monoclinic TaNbPt2 in C2/m, monoclinic | r2SCAN | density of states N(E) averaged over approximately EF ± 0.4 eV 0.750 states/eV per atom | highest Gamma-point phonon wavenumber of the calculated cell 223.2 cm^-1 | formation energy referenced to the Pmma phases of NbPt and TaPt -4.061 meV per atom
monoclinic Ta2CrMn2Co in C2/m, monoclinic | r2SCAN | density of states N(E) averaged over approximately EF ± 0.4 eV 1.155 states/eV per atom | Hill-averaged shear modulus GH 106.2 GPa | modulus of elasticity (Hill average) 281.5 GPa | isotropic Poisson ratio (VRH) 0.326 | longitudinal wave velocity of the polycrystalline aggregate 5.732 km s⁻¹ | transverse wave speed cT in a polycrystalline solid 2.914 km s⁻¹
orthorhombic ZrTiTa2Mo6 in Amm2, orthorhombic | r2SCAN | density of states N(E) averaged over approximately EF ± 0.4 eV 0.828 states/eV per atom | formation energy referenced to the Fmm2 phases of TiTaMo3 and ZrTaMo3 3.997 meV per atom
La3YLu2Sb3Bi3 in Cm | PBEsol | density of states N(E) averaged over approximately EF ± 0.4 eV 0.194 states/eV per atom | Hill-averaged shear modulus GH 31.78 GPa | modulus of elasticity (Hill average) 80.82 GPa | highest Gamma-point phonon wavenumber of the calculated cell 157.0 cm^-1 | formation energy referenced to the R3m phases of LaYSbBi and LaLuSbBi 1.010 meV per atom | isotropic Poisson ratio (VRH) 0.272
orthorhombic RuIrO4 in Cmmm, orthorhombic | HSE06 | density of states N(E) averaged over approximately EF ± 0.4 eV 0.286 states/eV per atom
trigonal WNb3SSe7 in P3m1, trigonal | HLE17 | density of states N(E) averaged over approximately EF ± 0.4 eV 0.606 states/eV per atom
Au3Sn6BiSb2 in C2/m, +0.75% uniaxial strain along [001] | PBEsol | density of states N(E) averaged over approximately EF ± 0.4 eV 0.474 states/eV per atom
Y2ScRh3Ni6 in C2/m | optB86b-vdW | density of states N(E) averaged over approximately EF ± 0.4 eV 1.116 states/eV per atom | spin polarisation near the Fermi level -19.20 % | maximum atom-resolved spin moment 0.369 μ_B
rhombohedral Nb3MoS8 in R3m, rhombohedral | rMS-RPBEl | density of states N(E) averaged over approximately EF ± 0.4 eV 0.601 states/eV per atom
orthorhombic MnFe2Al3 in Cmmm, orthorhombic | mBEEF | density of states N(E) averaged over approximately EF ± 0.4 eV 0.556 states/eV per atom | spin polarisation near the Fermi level -44.18 % | maximum atom-resolved spin moment 3.163 μ_B
FrPtF6 in R-3m | r2SCAN | density of states N(E) averaged over approximately EF ± 0.4 eV 0.985 states/eV per atom
cubic Nb4Rh4Sn3Sb in P-43m, cubic, +1% biaxial strain in the (111) plane, other dimensions held | r²SCAN+SOC | density of states N(E) averaged over approximately EF ± 0.4 eV 0.889 states/eV per atom | strain energy per atom 4.586 meV per atom | mean in-plane stress (negative in compression) 3.632 GPa
rhombohedral Sr2Pt3Zn in R-3m, rhombohedral | revTPSS | density of states N(E) averaged over approximately EF ± 0.4 eV 0.347 states/eV per atom
tetragonal ScNiAl2 in P4/mmm, tetragonal | WC | density of states N(E) averaged over approximately EF ± 0.4 eV 0.681 states/eV per atom
Zr5VC2N4 in P-6m2 | r2SCAN | density of states N(E) averaged over approximately EF ± 0.4 eV 0.281 states/eV per atom
MgInZr8Ag2 in I4/mmm, on the lattice of MgInZr8Cu2 | PBEsol | density of states N(E) averaged over approximately EF ± 0.4 eV 0.858 states/eV per atom
Mg6NiPtPd4 in I4/mmm, +1.6% uniaxial strain along [001] | r2SCAN | density of states N(E) averaged over approximately EF ± 0.4 eV 0.284 states/eV per atom | strain energy per atom 0.777 meV per atom | tension-positive uniaxial stress 1.071 GPa
monoclinic SrNbO2 in C2/m, monoclinic, on the lattice of SrVO2 | PBEsol | density of states N(E) averaged over approximately EF ± 0.4 eV 0.483 states/eV per atom | highest Gamma-point phonon wavenumber of the calculated cell 483.4 cm^-1
triclinic Hf3STe4Se in P1, triclinic | optB88-vdW | density of states N(E) averaged over approximately EF ± 0.4 eV 0.188 states/eV per atom
monoclinic HfZr2N in C2, monoclinic | OFR2 | density of states N(E) averaged over approximately EF ± 0.4 eV 0.634 states/eV per atom
TiMoCN in P-6, on the lattice of ZrMoCN | optB88-vdW | density of states N(E) averaged over approximately EF ± 0.4 eV 0.487 states/eV per atom
Sc4Ag4Al3Ga in Imm2 | r2SCAN | density of states N(E) averaged over approximately EF ± 0.4 eV 0.623 states/eV per atom | highest Gamma-point phonon wavenumber of the calculated cell 307.8 cm^-1
orthorhombic AgPt3Cu2Al2 in Fmmm, orthorhombic | r2SCAN | density of states N(E) averaged over approximately EF ± 0.4 eV 0.261 states/eV per atom | highest Gamma-point phonon wavenumber of the calculated cell 284.7 cm^-1
tetragonal CuAl5 in I4/mcm, tetragonal | PBEsol | density of states N(E) averaged over approximately EF ± 0.4 eV 0.345 states/eV per atom | Hill-averaged shear modulus GH 39.13 GPa | modulus of elasticity (Hill average) 102.3 GPa | elastic stiffness coefficient c11 139.3 GPa | elastic stiffness coefficient c12 52.16 GPa | elastic stiffness coefficient c13 63.10 GPa
tetragonal Rh4Cu in I4/m, tetragonal | r2SCAN | density of states N(E) averaged over approximately EF ± 0.4 eV 1.221 states/eV per atom | highest Gamma-point phonon wavenumber of the calculated cell 223.8 cm^-1
YSc3C2 in R-3m | HSE06 | density of states N(E) averaged over approximately EF ± 0.4 eV 0.419 states/eV per atom | Hill-averaged shear modulus GH 52.25 GPa | modulus of elasticity (Hill average) 129.8 GPa | elastic stiffness coefficient c11 214.8 GPa | elastic stiffness coefficient c12 52.60 GPa | elastic stiffness coefficient c13 26.38 GPa
AgNbWAl9 in Fmm2 | PBEsol | density of states N(E) averaged over approximately EF ± 0.4 eV 0.356 states/eV per atom
MnB2 in P63/mmc, on the lattice of WB2 | HSE06 | density of states N(E) averaged over approximately EF ± 0.4 eV 0.232 states/eV per atom | spin polarisation near the Fermi level 3.84 % | maximum atom-resolved spin moment 3.477 μ_B; vs lab value: unstrained MnB2 (P6/mmm): ordered moment 2.6 μB (for Mn, by neutron diffraction)
orthorhombic LuMn2Ge2 in Fmmm, orthorhombic | HSE06 | density of states N(E) averaged over approximately EF ± 0.4 eV 0.240 states/eV per atom | spin polarisation near the Fermi level -25.26 % | maximum atom-resolved spin moment 4.131 μ_B; vs lab value: LuMn2Ge2 (I4/mmm): ordered moment 2.32 μB (polycrystal, for Mn, 2 K, neutron powder diffraction)
tetragonal MoPt4 in I4/m, tetragonal | OFR2 | density of states N(E) averaged over approximately EF ± 0.4 eV 0.893 states/eV per atom
cubic Fe in Fm-3m, cubic | r2SCAN (remark: doubtful) | density of states N(E) averaged over approximately EF ± 0.4 eV 1.613 states/eV per atom | Hill-averaged shear modulus GH 183.5 GPa | modulus of elasticity (Hill average) 461.0 GPa | elastic stiffness coefficient c11 457.9 GPa | elastic stiffness coefficient c12 243.4 GPa | elastic stiffness coefficient c44 263.0 GPa; vs lab value: Fe (Im-3m): Young's modulus 197 GPa (298 K); Fe (α, Im-3m): shear modulus 80 GPa (298 K)
orthorhombic Mn4Zn3GaSi4 in Amm2, orthorhombic | HSE06 | density of states N(E) averaged over approximately EF ± 0.4 eV 0.277 states/eV per atom | spin polarisation near the Fermi level -20.40 % | maximum atom-resolved spin moment 3.850 μ_B